compound; symmetry; case; method; remark; highest Γ-point phonon frequency [cm⁻¹]; lab value
H2InI5; P1; -; rVV10; without LO-TO splitting; 1879; -
SnHfO4; Pmmm, orthorhombic; -; DFT (r2SCAN); without LO-TO splitting; 801; -
TiMoCAs; P6_3mc, hexagonal; -; hybrid DFT (HSE06); without LO-TO splitting; 647; -
Rb2HfBr4I2; C2/m; +2.4% uniaxial strain along [010]; DFT-PBEsol; without LO-TO splitting; 194; -
scheelite-type yttrium vanadate; -; (100) plane strained biaxially by -3%; DFT (r2SCAN); without LO-TO splitting; 873; unstrained YVO4 (I41/a): highest zone-centre phonon 828 cm⁻¹ (Raman scattering)
Zr2Zn2GaGe; P-6m2, hexagonal; -; DFT-PBEsol; without LO-TO splitting; 261; -
HgZn4SSe4; R3m, rhombohedral; (10-10) plane strained biaxially by +0.5%; hybrid DFT (HSE06); without LO-TO splitting; 312; -
Sc2SbSe; R3m, rhombohedral; -; DFT (LDA); without LO-TO splitting; 251; -
MgVI4; R-3m, rhombohedral; -; rVV10; without LO-TO splitting; 268; -
Cd4SSe3; Pmn21; at 3 GPa; DFT (r2SCAN); without LO-TO splitting; 287; -
tetragonal yttrium dicarbide; I4/mmm, tetragonal; -1% [110] uniaxial strain; hybrid DFT (HSE06); without LO-TO splitting; 1719; -
aluminum orthoniobate; Pnc2, orthorhombic; -; SevenNet-0 (machine-learned potential); without LO-TO splitting; 828; -